## RuPtNiSi6 [P3m1]
PBE results
V/N: 15.0 Å³ per atom

## Sc4GeAlC2 [P-6m2]
PBE results
V/N: 17.3 Å³ per atom

## Al2AsSb [P-4m2], +2% uniaxial strain along [110]
PET-MAD-S 1.6 (machine-learned potential) results
V/N: 26.3 Å³ per atom

## Te [P4/mmm, no. 123]
PBE+D3(BJ) results
V/N: 31.3 Å³ per atom
lab value: Te (P3221): volume 33.77 Å³/atom (diffraction)

## Hg3SeTe2 [C222, no. 21]
PET-OMat-S (machine-learned potential) results
V/N: 31.0 Å³ per atom

## ZnCdTe2 [R3m, no. 160], P = 0.5 GPa
bond-order (force field) results
V/N: 30.4 Å³ per atom

## HfGeSi2O8 [I-4m2, no. 119], biaxially strained by -3% in the (001) plane
PBEsol results
V/N: 9.8 Å³ per atom

## K2TaNbS6 [Pmm2]
PBE results
V/N: 25.5 Å³ per atom